compound & space group & case & theory & remark & result & lab value \\
\hline
monoclinic MgSbSe$_{2}$Br & C2/m & - & PET-OMat-S (machine-learned potential) & - & frequency of the lowest Γ-point optical mode (negative values denote imaginary frequencies) 41.70 1/cm & - \\
ZrTaPt & P4/nmm & - & AM05 & - & enthalpy of formation -0.47 eV atom⁻¹ & - \\
orthorhombic PtPd$_{2}$ & Cmcm & uniaxial strain ε = -1.5% along [001] & rev-vdW-DF2 & - & D(E) averaged from about 0.2 eV below to about 0.2 eV above E$_{F}$ 1.957 states/eV per atom; strain energy E$_{s}$ 0.866 meV atom⁻¹; uniaxial stress σ (positive in tension) -1.396 GPa & - \\
CsCl-type VFe & - & - & r²SCAN & doubtful & enthalpy of formation -0.06 eV atom⁻¹ & - \\
monoclinic Mg$_{2}$CdTeSe$_{2}$ & P2$_{1}$ & - & GGA-PBEsol & - & longitudinal sound speed in the polycrystalline material 3.824 km s⁻¹; aggregate shear-wave velocity V$_{S}$ 1.773 km s⁻¹; Debye temperature from elastic constants 193.7 K & - \\
tetragonal Ti$_{2}$Pt$_{2}$SnSi & P$\bar{4}$m2 & - & vdW-DF-C09 & doubtful: it includes the strain energy of another functional's geometry & enthalpy of formation -0.83 eV atom⁻¹ & - \\
hexagonal TiPdAl & P$\bar{6}$2m & - & MACE-MPA-0 (machine-learned potential) & - & C$_{44}$ 61.12 GPa; Poisson's ratio (Hill) 0.334; longitudinal sound speed in the polycrystalline material 5.520 km s⁻¹; aggregate shear-wave velocity V$_{S}$ 2.757 km s⁻¹; Debye temperature from elastic constants 367.0 K & - \\
hexagonal KBeP & P$\bar{6}$m2 & - & PET-MAD-S 1.6+D3(BJ) (machine-learned potential) & - & frequency of the lowest Γ-point optical mode (negative values denote imaginary frequencies) 130.9 1/cm; mean phonon thermal conductivity κ$_{ph}$ at a temperature of 300 K 18.53 W m⁻¹ K⁻¹; in-plane (⊥ c) lattice thermal conductivity at 300 K 24.44 W m⁻¹ K⁻¹; lattice contribution to the c-axis thermal conductivity at 300 K 6.719 W m⁻¹ K⁻¹; mean phonon thermal conductivity κ$_{ph}$ at 300 K, excluding phonon-isotope scattering 18.92 W m⁻¹ K⁻¹ & - \\
tetragonal AuSbO$_{4}$ & I$\bar{4}$ & - & r²SCAN & - & volume 15.2 Å³/atom & - \\
Cu3Ge & Pm-3m & - & GGA-PBEsol & - & D(E) averaged from about 0.2 eV below to about 0.2 eV above E$_{F}$ 0.319 states/eV per atom; ⟨v$_{F}$⟩ 9.690 10⁵ m/s; isotropically averaged Drude plasma energy 8.331 eV; direction-averaged resistivity scaling figure of merit (ρ$_{0λ}$) 7.327 10⁻¹⁶ Ω m² & - \\
tetragonal CdSnSe$_{2}$ & P4/mmm & with the lattice vectors of CdHgSe$_{2}$ & SCAN & - & D(E) averaged from about 0.2 eV below to about 0.2 eV above E$_{F}$ 0.172 states/eV per atom; ⟨v$_{F}$⟩ 7.685 10⁵ m/s & - \\
wurtzite indium arsenide & - & biaxially strained by -1.5% in the (0001) plane & GFN1-xTB (tight binding) & - & volume 27.6 Å³/atom & unstrained InAs (F-43m): volume 27.79 Å³/atom (diffraction) \\